When InN (F-43m) is measured, the highest zone-centre phonon is 457 cm⁻¹ (film, Raman scattering). According to GGA-PBEsol, hexagonal indium(III) nitride (under biaxial strain of -0.75% in the (0001) plane) (remark: without LO-TO splitting) has a highest Γ-point phonon frequency of 570 cm-1.
At the Stillinger-Weber (force field) level, Cd4SSe2Te in P3m1 (+2% biaxial strain in the (0001) plane, other dimensions held) (remark: without LO-TO splitting) shows a highest Γ-point phonon frequency of 339 cm-1.
Experiment gives Si0.5Ge0.5 (diamond-type random alloy, Fd-3m) a highest zone-centre phonon of 490 cm⁻¹ (film, 300 K, Raman scattering). According to GFN1-xTB (tight binding), SiGe in P3m1 (+1.2% uniaxial strain along [11-20]) (remark: without LO-TO splitting) has a highest Γ-point phonon frequency of 432 cm-1.
At the DFT-LDA level, ordered InTe<sub>0.5</sub>Se<sub>0.5</sub> in R3m (remark: without LO-TO splitting) shows a highest Γ-point phonon frequency of 218 cm-1.
At the PET-MAD-S 1.6+D3(BJ) (machine-learned potential) level, D019 GaTi<sub>3</sub> in P6<sub>3</sub>/mmc (uniaxial strain ε = +0.75% along [11-20]) (remark: without LO-TO splitting) shows a highest Γ-point phonon frequency of 291 cm-1.
At the GGA-PBE level, AlGaO<sub>3</sub> in I4/mcm (remark: without LO-TO splitting) shows a highest Γ-point phonon frequency of 1152 cm-1.
At the PET-OMat-S (machine-learned potential) level, Zn<sub>3</sub>BeS<sub>3</sub>Se in P3m1 (remark: without LO-TO splitting) shows a highest Γ-point phonon frequency of 519 cm-1.
At the PET-OMat-S (machine-learned potential) level, Pt<sub>3</sub>Co<sub>3</sub>Mn<sub>2</sub> in Pmm2 (remark: without LO-TO splitting) shows a highest Γ-point phonon frequency of 248 cm-1.
As measured, Mg2Sn (antifluorite, Fm-3m) at ambient pressure has a highest zone-centre phonon of 221 cm⁻¹ (ceramic, 300 K, Raman spectroscopy). According to DFT-LDA, antifluorite Mg2Sn in Fm-3m (at 1 GPa) (remark: without LO-TO splitting) has a highest Γ-point phonon frequency of 228 cm-1.
At the r2SCAN meta-GGA level, HgCdSTe in P3m1 (remark: without LO-TO splitting) shows a highest Γ-point phonon frequency of 254 cm-1.
At the MACE-MPA-0 (machine-learned potential) level, β′-AgZn in Pm-3m (remark: without LO-TO splitting) shows a highest Γ-point phonon frequency of 141 cm-1.
At the PET-OMAD-S (machine-learned potential) level, Ge4S3Te in R-3m (remark: without LO-TO splitting) shows a highest Γ-point phonon frequency of 243 cm-1.